Formula & Space group & Case & Method & Remark & Theoretical band gap [eV] & expt. \\
\hline
Ca3Co4Ga2 & C2/m & - & HSE & - & 0.00 & - \\
ordered In$_{0.5}$Al$_{0.5}$Se & C2/c & (001) surface, 17.2-Å-thick slab & HSEsol & - & 1.29 & - \\
ZnVO$_3$ & Cmcm & - & HSE & - & 3.71 & - \\
YIr$_2$P$_2$ & P4/nmm & (100) surface, 8.2-Å-thick slab & GGA-PBEsol & - & 0.00 & - \\
W$_2$IrRh$_3$Al$_2$ & I4mm & - & r²SCAN & - & 0.00 & - \\
BaCaCdAs$_2$ & Cmc2$_1$ & (100) surface, 8.8-Å-thick slab & HISS & - & 1.37 & - \\
SrNi$_3$Ge$_2$ & P6$_3$/mmc & - & HSE & - & 0.00 & - \\
BiInTe$_3$ & P2$_1$/m & - & HSE06+D3 & - & 0.85 & - \\
Pd$_3$In & Pmmn & - & GGA-PBEsol & - & 0.00 & - \\
GaCuO$_2$ & Cmcm & - & GGA-PBEsol & - & 0.96 & GaCuO2 (Pna21): optical gap 1.47 eV (at an unstated temperature, by diffuse reflectance, on a powder) \\
Lu$_4$S$_5$O$_3$ & Cm & - & DD-RSH-CAM & - & 3.98 & - \\
NbPd$_7$ & Fmmm & - & HSE & - & 0.00 & - \\
TiGa$_2$ & I4$_1$/amd & - & GGA-PBEsol & - & 0.00 & - \\
Al$_2$Ga$_3$N$_3$As$_2$ & C2 & - & PBE0 & - & 2.71 & - \\
EuZnSbF & P4/nmm & (100) surface, 8.5-Å-thick slab & HSE & - & 0.97 & - \\
Li$_2$ZnSiS$_4$ & I-4 & (100) surface, 5.5-Å-thick slab & HISS & - & 4.29 & bulk Li2ZnSiS4 (orthorhombic): band gap 3.9 eV \\
Ga2Te5 & I4/m & (101) surface, 5.1 Å film & HSE & - & 1.57 & Ga2Te5 (I4/m): smallest direct gap 1.36 eV (film, optical absorption corrected for scattering) \\
ScAlO$_3$ & - & (010)-oriented film, around 8 Å in thickness, indices relative to the ordered structure's axes & HISS+SOC & - & 5.57 & - \\
Ta$_4$Mo & I4/mmm & - & HSEsol & - & 0.00 & - \\
SrPtTeO$_6$ & P312 & (11-20) surface, 5.2-Å-thick slab & HISS & - & 2.46 & - \\
NaYSSe & R3m & (11-20) surface, 8.0-Å-thick slab & DFT-LDA & - & 2.16 & - \\
ordered Ta$_{0.5}$Nb$_{0.5}$Se$_4$ & P422 & (100) surface, 5.9-Å-thick slab & r²SCAN & - & 0.00 & - \\
TaVFe & Imma & - & HISS & doubtful: it relaxed to a cell whose proportions differ from the given one's by over 8% & 0.00 & - \\
Sr2SnP2 & Cmc21 & - & HSE & - & 1.08 & - \\
Cs$_2$CuAuBr$_6$ & I4/mmm & (100) surface, 11.3-Å-thick slab & HISS+SOC & - & 1.95 & - \\
VMo & Fd-3m & (110) surface, 8.6 Å film & HSE & - & 0.00 & - \\
AlB$_2$P$_2$As & I-4m2 & - & GW (G₀W₀@r2SCAN) & - & 1.37 & - \\
ErAgTe$_2$ & P-42$_1$m & (001) surface, 9.4-Å-thick slab & GGA-PBEsol & - & 0.00 & - \\
La$_3$RhAg$_2$In$_3$ & P-62m & - & HSE & - & 0.00 & - \\
Mg$_2$In$_7$ & P-31m & (0001) surface, 21.9-Å-thick slab & HSE & - & 0.00 & - \\
1T-VSe2 & P-3m1 & - & OFR2 & - & 0.00 & - \\
AgSbS & Pnma & (100) surface, 18.5-Å-thick slab & HSE & - & 0.91 & - \\